{"compound": "CsSrPd₃Sb₃", "space_group": "C2/m", "method": "r2SCAN+rVV10", "mean atomic volume [Å3/atom]": 26.6}
{"compound": "SrIF", "space_group": "P4/nmm", "method": "rev-vdW-DF2", "mean atomic volume [Å3/atom]": 26.5}
{"compound": "CdAl2PoTe3", "space_group": "P1", "method": "HSE06+D3", "mean atomic volume [Å3/atom]": 31.3}
{"compound": "ErSF", "space_group": "P4/nmm", "method": "DFT-r2SCAN", "mean atomic volume [Å3/atom]": 15.6, "measured": "volume 15.94 Å³/atom (diffraction)"}
{"compound": "Tb5Ni2Bi", "space_group": "I4/mcm", "method": "DFT-r2SCAN", "mean atomic volume [Å3/atom]": 24.9}
{"compound": "Ba₂ScGaO₅", "space_group": "P6₃/mmc", "method": "DFT-r2SCAN", "mean atomic volume [Å3/atom]": 16.4}
{"compound": "Y2HfS5", "space_group": "Pnma", "method": "DFT-r2SCAN", "mean atomic volume [Å3/atom]": 20.3, "measured": "volume 19.96 Å³/atom (diffraction)"}
{"compound": "La₂TeBr₂", "space_group": "P-3m1", "method": "vdW-DF3-opt2", "mean atomic volume [Å3/atom]": 33.7}
{"compound": "CdSb2O6", "space_group": "P42/mnm", "method": "r2SCAN+rVV10", "mean atomic volume [Å3/atom]": 12.2}
{"compound": "BaThRu₄B₄", "space_group": "F222", "method": "DFT-r2SCAN", "mean atomic volume [Å3/atom]": 15.3}
{"compound": "high-temperature clinopyroxene LiCrSi₂O₆", "method": "r2SCAN+U", "mean atomic volume [Å3/atom]": 10.2, "measured": "volume 10.15 Å³/atom (335 K, diffraction)"}
{"compound": "LiBeP", "space_group": "P4/nmm", "method": "r2SCAN+rVV10", "mean atomic volume [Å3/atom]": 12.9, "measured": "volume 13.15 Å³/atom (diffraction)"}